Calculated properties

| Compound | Space group | System | expt. | Functional | Remark | Result |
|---|---|---|---|---|---|---|
| FeCoNi2 | Pmm2 | +1.2% biaxial strain in the (100) plane | - | MEAM (force field) | - | strain-induced change in total energy 2.788 meV atom⁻¹; ⟨σ_∥⟩ (tension positive) 3.250 GPa |
| potassium yttrium tetrafluoride | R3̄m | - | - | DFT (PBE) | without LO-TO splitting | maximum zone-center phonon frequency (no LO-TO splitting) 436 1/cm |
| GeSb₂SeTe₃ | - | two-dimensional structure, +2.4% in-plane uniaxial strain perpendicular to the shortest lattice vector | - | DFT (PBEsol) | - | average nearest-neighbour interatomic distance 2.896 angstrom; thickness between the outermost atoms 10.75 angstrom; distance from selenium to the closest atom in its first coordination shell 2.635 angstrom; longest center-to-vertex distance in the Se coordination polyhedron 2.700 angstrom; lateral strain ε_lat (in-plane) -0.635 % |
| AgMg2GaSe4 | Pmn21 | - | - | HSE06@PBE | - | theoretical energy band gap 2.5 eV |
| ordered Ta₀.₅Nb₀.₅C | P6̄m2 | +1.2% biaxial strain parallel to (112̄0) | - | DFT (PBE) | - | unit-cell edge length a 3.078 angstrom; unit-cell edge length c 5.821 angstrom; D_calc 10.46 g/cc; average nearest-neighbour interatomic distance 2.284 angstrom; distance from carbon to the closest atom in its first coordination shell 2.282 angstrom; longest center-to-vertex distance in the C coordination polyhedron 2.303 angstrom |
| In₃As₂Sb | Cm | - | - | DFT (r2SCAN) | - | unit-cell edge length a 22.99 angstrom; unit-cell parameter b 4.430 angstrom; unit-cell edge length c 7.672 angstrom; D_calc 5.553 g/cc; average nearest-neighbour interatomic distance 2.675 angstrom; angle β between the conventional lattice vectors a and c 109.4 degrees |
| WNbTe4 | P-6m2 | - | - | DFT (r2SCAN) | - | mean density of states in a window of roughly ±0.2 eV centred on E_F 0.511 states/eV per atom |
| PZT 50/50 | P4mm | under uniaxial strain of -3% in the [110] direction | - | GW (G₀W₀@PBE) | - | theoretical direct band gap 3.642 eV |
| InGa3Se3S | P3m1 | - | - | vdW-DF-cx | - | hole effective mass (harmonic mean over directions) 0.188 m₀ |
| RuCoNi₂Si₈ | P2/m | external pressure of 2.5 GPa | - | DFT (PBE) | - | mean density of states in a window of roughly ±0.4 eV centred on E_F 0.285 states/eV per atom |
| P | Cmce | - | highest zone-centre phonon 467 cm⁻¹ (orthorhombic A17 black phosphorus, Raman) | PBE+D3(BJ) | without LO-TO splitting | maximum zone-center phonon frequency (no LO-TO splitting) 462 1/cm |
| CrVO3 | R32 | -1% biaxial strain in the (0001) plane | - | PBE+U | - | total magnetic moment per atom 0.0 μ_B/atom |
| WMoS₃Se | P3m1 | - | - | GFN1-xTB (tight binding) | - | theoretical energy band gap 0.7 eV |
| Pb2CdCl6 | I4/mmm | - | - | DFT (PBE) | without LO-TO splitting | maximum zone-center phonon frequency (no LO-TO splitting) 234 1/cm |
| ordered GaP₀.₈As₀.₂ | I4̄ | - | - | PET-OMat-S+D3(BJ) (machine-learned potential) | without LO-TO splitting | maximum zone-center phonon frequency (no LO-TO splitting) 386 1/cm |
| Bi₂AlFeO₆ | Amm2 | - | - | WC | - | total magnetic moment per atom 0.5 μ_B/atom |
| GeSiN₂O | P2₁ | +1.5% biaxial strain parallel to (100) | - | DFT (PBEsol) | - | effective mass of electrons 0.48 m₀ |
| In₄TeSe₂S | P3m1 | P3m1 ordering, 0% unlike pairs | - | PBE+D4 | - | E_rel (reference: P3m1 ordering, 25% unlike pairs) 0.653 meV atom⁻¹ |
| In₄BP₄As | Imm2 | - | - | MACE-MPA-0 (machine-learned potential) | - | lowest optical phonon frequency at Γ (imaginary shown as negative) 35.22 1/cm |
| Ta₂Nb₂AsP₃ | Pmm2 | - | - | r2SCAN+rVV10 | doubtful: the k-mesh, or the interpolation on it, may be too coarse | mean density of states in a window of roughly ±0.2 eV centred on E_F 0.105 states/eV per atom |
| YSc₂Al₂N₅ | R3m | +0.75% biaxial strain parallel to (101̄0) | - | DFT (PBE) | - | theoretical energy band gap 0.3 eV |
| stannous fluoride | P4₁2₁2 | -1% biaxial strain parallel to (110) | - | DFT (PBE) | without LO-TO splitting | maximum zone-center phonon frequency (no LO-TO splitting) 412 1/cm |
| cubic perovskite BaMoO₃ | Pm3̄m | - | - | DFT (LDA) | - | mean density of states in a window of roughly ±0.2 eV centred on E_F 0.370 states/eV per atom |
| Ag2YTe2F | Cmmm | - | - | DFT (PBEsol) | - | D_calc 6.392 g/cc; average nearest-neighbour interatomic distance 2.688 angstrom; unit-cell edge length a 7.834 angstrom; unit-cell parameter b 9.095 angstrom; unit-cell edge length c 4.221 angstrom; Ag-site bond length averaged over the 8 nearest neighbours 3.170 angstrom |
| NaAgTe | P4/nmm | - | - | PET-OMAD-S (machine-learned potential) | - | second-order elastic constant C44 10.55 GPa; ν_H 0.324; aggregate compressional wave velocity V_P 2.813 km s⁻¹; S-wave velocity of the polycrystalline material 1.435 km s⁻¹; Debye temperature from elastic constants 163.9 K |
| A15 Mo₃Ga | - | under uniaxial strain of +1.5% in the [001] direction | unstrained Mo3Ga (Pm-3n): volume 15.06 Å³/atom (30 K, diffraction) | PET-OMat-S (machine-learned potential) | - | mean atomic volume 15 Å³ per atom |
| strontium titanate | R3m | +0.75% biaxial strain parallel to (112̄0) | - | DFT (PBE) | - | strain-induced change in total energy 0.958 meV atom⁻¹; ⟨σ_∥⟩ (tension positive) 1.947 GPa |
| CoPt₃Cu₂ | P3m1 | -4.5% biaxial strain parallel to (112̄0) | - | DFT (PBEsol) | - | total magnetic moment per atom 0.4 μ_B/atom |
| Pb₇SnS₄Se₄ | Cmmm | - | - | DFT (PBEsol) | - | mean atomic volume 27 Å³ per atom |
| CaBe₂As₂ | P3̄m1 | under uniaxial strain of -1% in the [0001] direction | - | PET-OMAD-S+D3(BJ) (machine-learned potential) | - | lowest optical phonon frequency at Γ (imaginary shown as negative) 98.61 1/cm |
| Cs₂HfS₃ | P2₁/m | [001] axis strained by -2.25%, remaining dimensions unchanged | - | WC | - | theoretical energy band gap 1.4 eV |
| niobium phosphide | I4₁md | - | C11 350 GPa (tetragonal non-centrosymmetric, single crystal, 77 K, ultrasound pulse-echo), C33 270 GPa (tetragonal non-centrosymmetric, single crystal, 77 K, ultrasound pulse-echo) | DFT (PBE) | - | Voigt–Reuss–Hill shear modulus 105.8 GPa; isotropic Young's modulus in the Voigt–Reuss–Hill (VRH) scheme 267.4 GPa; second-order elastic constant C11 330.3 GPa; second-order elastic constant C12 142.0 GPa; second-order elastic constant C13 128.6 GPa; second-order elastic constant C33 255.8 GPa |